First-principles data

Ge₂N₂O (Cmc2₁, no. 36) | PBEsol | calculated width of the largest electronic gap close to EF 2.757 eV | calculated gap between the highest occupied and lowest unoccupied levels 2.757 eV
Mg3ZnO4 (P-43m) | PBEsol+D3(BJ) | calculated width of the largest electronic gap close to EF 2.691 eV | calculated gap between the highest occupied and lowest unoccupied levels 2.691 eV
PbCdSeTe (P1, no. 1), Al on the Pb site (Al_Pb) (next to 3 Se), 1 of 9 replaced | HSE06 | calculated width of the largest electronic gap close to EF 1.028 eV | calculated gap between the highest occupied and lowest unoccupied levels 0.000 eV
AgBiSnS₄ (Imma, no. 74), Ti on the Sn site (Ti_Sn), 1 of 4 replaced | r²SCAN | calculated width of the largest electronic gap close to EF 0.236 eV | calculated gap between the highest occupied and lowest unoccupied levels 0.236 eV
Na3ScF6 (P21/c), Cl substituting for F (site 1 of 3), 1 in 24 | HSE06 | calculated width of the largest electronic gap close to EF 7.703 eV | calculated gap between the highest occupied and lowest unoccupied levels 7.703 eV
CsKCdSn (Amm2, no. 38), neutral Cs self-interstitial (Csᵢ), simulation box of 32 atoms | HSE06 | calculated width of the largest electronic gap close to EF 0.529 eV | calculated gap between the highest occupied and lowest unoccupied levels 0.000 eV
Mg₂CdHgTe₄ (I-4, no. 82), neutral missing Mg atom (v_Mg) (site 2 of 2), simulation box of 32 atoms | PBEsol | calculated width of the largest electronic gap close to EF 1.056 eV | calculated gap between the highest occupied and lowest unoccupied levels 0.000 eV
hexagonal GaTe (P6₃/mmc, no. 194) | HSE06+D3(BJ) | calculated width of the largest electronic gap close to EF 0.914 eV | calculated gap between the highest occupied and lowest unoccupied levels 0.914 eV; vs experiment: GaTe (P63/mmc): smallest direct gap 1.45 eV (film, optical transmission)
stannite Cu₂CdSnS₄ | LDA | calculated width of the largest electronic gap close to EF 0.377 eV | calculated gap between the highest occupied and lowest unoccupied levels 0.022 eV; vs experiment: band gap 1.24 eV (stannite, 300 K, direct, average or recommended value)
GaAl₂BAs₄ (Pmm2, no. 25), neutral missing B atom (v_B), simulation box of 64 atoms | LDA | calculated width of the largest electronic gap close to EF 0.607 eV | calculated gap between the highest occupied and lowest unoccupied levels 0.000 eV
BaHfN₂ (P4/nmm, no. 129), Ta on the Hf site (Ta_Hf), 1 of 8 replaced | LDA | calculated width of the largest electronic gap close to EF 0.881 eV | calculated gap between the highest occupied and lowest unoccupied levels 0.000 eV; vs experiment: undoped BaHfN2 (P4/nmm): band gap 2.17 eV (polycrystal, optical absorption edge)
KAg3ZrSe4 (P-43m) | optB86b-vdW | calculated width of the largest electronic gap close to EF 1.055 eV | calculated gap between the highest occupied and lowest unoccupied levels 1.055 eV